According to MACE-MPA-0 (machine-learned potential), MgSnO3 in R-3c has a mean atomic volume of 11.8 Å3/atom.
At the r²SCAN+SOC level, Ta₃Sb₂ in R-3m, No. 166 shows a mean atomic volume of 21.1 Å3/atom.
At the TM level, B3 ZnO (+3% [001] uniaxial strain) shows a mean atomic volume of 12.0 Å3/atom. Experiment gives unstrained ZnO (P63mc) a volume of 11.90 Å³/atom (293 K, diffraction).
At the DFT-HSE06 level, BaAl2PbO6 in R-3 shows a mean atomic volume of 14.7 Å3/atom.
At the DFT-PBEsol level, SnHfO₃ in Pm-3m, No. 221 shows a mean atomic volume of 13.8 Å3/atom.
According to TM, cubic BN has a mean atomic volume of 5.9 Å3/atom. When it is measured, the volume is 5.91 Å³/atom (diffraction).
At the DFT-r2SCAN level, AgZn2I5 in P1 shows a mean atomic volume of 38.4 Å3/atom.
According to PET-OMAD-S (machine-learned potential), SnGeSi in C2/m, No. 12 (-1.6% biaxial strain parallel to (100)) has a mean atomic volume of 24.7 Å3/atom.